Simulation summary

Within PBEsol0, Al4TeSeS2 [P1] is found to have a calculated smallest direct gap of 2.682 eV.

Within hybrid DFT (HSE06), Pb3SnSeTe2S [Pmm2] (-0.8% biaxial strain parallel to (001)) (remark: doubtful: the cells may differ in a second way, such as a distortion that only some of them made, so their differences needn't come from the stated change) is found to have a calculated smallest direct gap of 0.412 eV.

ScInS2 [R3m] (under 2 GPa) was studied in M06-SX, where its calculated smallest direct gap equals 2.321 eV.

Within hybrid DFT (HSE06), rock-salt YN is found to have a calculated smallest direct gap of 1.537 eV. Experiment gives it a smallest direct gap of 1.45 eV (powder, optical absorption edge).

Within hybrid DFT (HSE06), Cs2LiRhF6 [Fm-3m] is found to have a calculated smallest direct gap of 4.368 eV.

Within DD-r²SCANH, Hf3SnO8 [Cmmm] is found to have a calculated smallest direct gap of 4.416 eV.

C18H4I4N4S4 [P-1] (at 4 GPa) was studied in hybrid DFT (HSE06), where its calculated smallest direct gap equals 1.904 eV.

Li3AgLu4Se8 [P-3m1] was studied in DFT (LDA), where its calculated smallest direct gap equals 0.870 eV.

BaAg2SiSe4 [I-42m] was studied in M06-SX, where its calculated smallest direct gap equals 2.143 eV and its hole mass (harmonic mean over directions) equals 0.413 m_e.

ZnInGaSe3Te [P1] (uniaxially strained by -1.2% along [100]) was studied in HLE17, where its calculated smallest direct gap equals 1.578 eV.

SeOI2 [Pmmn] was studied in HSE06+D3(BJ), where its calculated smallest direct gap equals 1.952 eV.

Within r²SCAN0, LiCuZnHfS4 [P222] (uniaxially strained by -1% along [010]) is found to have a calculated smallest direct gap of 3.590 eV.

Within HSE06+D3, InAlCl6 [C2] (uniaxial ε_[100] = +1.5%, ε⊥ = 0) is found to have a calculated smallest direct gap of 5.362 eV, a median energy of the optical transitions of 10.98 eV, an energy relative to the unstrained cell of 0.764 meV/atom and a uniaxial stress, positive in tension of 0.783 GPa.

Ta2MoO8 [Cmm2] was studied in HSE06@PBE, where its calculated smallest direct gap equals 3.234 eV.

Within DFT-PBEsol, Nb2O5 [C2/m] is found to have a calculated smallest direct gap of 2.752 eV. Measurements on Nb2O5 (orthorhombic, Pbam) find a band gap of 3.5 eV.

PbCd2Te3 [P3m1] was studied in hybrid DFT (HSE06), where its calculated smallest direct gap equals 1.637 eV.

NaInO2 [R-3m] was studied in hybrid DFT (HSE06), where its calculated smallest direct gap equals 3.659 eV. Experimentally, it has an optical gap of 3.85 eV (from a Tauc plot, at an unstated temperature, by diffuse reflectance, on a powder).

Pb3Mg3Se2Te4 [Cm] was studied in hybrid DFT (HSE06), where its calculated smallest direct gap equals 2.008 eV.

TiRuRhAl [F-43m] ((110) biaxial strain, ε∥ = +2.4%, ε⊥ = 0) was studied in hybrid DFT (HSE06) (remark: doubtful), where its calculated smallest direct gap equals 0.343 eV.

Within DFT-PBEsol, LaYbSe2S [Cmc21] (+2.25% uniaxial strain along [010], other dimensions held) (remark: 4f levels left out) is found to have a calculated smallest direct gap of 0.896 eV.

Within DFT (LDA), In2Cu2Hf2Se5S [Pm] (+1.5% uniaxial strain along [100]) is found to have a calculated smallest direct gap of 0.344 eV.

Bi2O2Se [I4/mmm] was studied in LDA (VWN), where its calculated smallest direct gap equals 1.361 eV.

CdZn3O4 [P-4m2] (-1.5% biaxial strain parallel to (001)) was studied in PBE0, where its calculated smallest direct gap equals 2.466 eV and its median energy of the optical transitions equals 9.560 eV. In the lab, CdZn3O4 (alloy, P63mc) shows a band gap of 2.46 eV (film, near-band-edge luminescence).

Within HSE06+D3, CS2 [Pnma] (under 1.5 GPa) is found to have a calculated smallest direct gap of 3.866 eV.